First-principles data

With SevenNet-0 (machine-learned potential), we obtain for monoclinic Ti6C5Se in C2/m a V/N of 11 Å³/atom.
With PET-OMat-S (machine-learned potential), we obtain for Ti6CSe2 in C2/m a V/N of 15 Å³/atom.
With DFT-r2SCAN, we obtain for hexagonal Mn3As in P6322 (remark: not the ground state; doubtful) a V/N of 19 Å³/atom.
With DFT-r2SCAN, we obtain for tetragonal IrPdGe in P4/nmm ((100) biaxial strain, ε = -1%) a V/N of 16 Å³/atom.
When unstrained LuVO4 (I41/amd) is measured, the volume is 12.80 Å³/atom (298 K, diffraction). Calculations on scheelite-type LuVO4 (+3% uniaxial strain parallel to [110]) with DFT-r2SCAN yield a V/N of 11 Å³/atom.
With DFT-PBEsol, we obtain for tetragonal LaRu2Zn2C in P4/mmm a V/N of 15 Å³/atom.
With r2SCAN+D3(BJ), we obtain for AlSeF in C2/m a V/N of 19 Å³/atom.
Calculations on CdSc2SnO6 in R3 (-1% uniaxial strain along [0001]) with DFT-r2SCAN yield a V/N of 12 Å³/atom.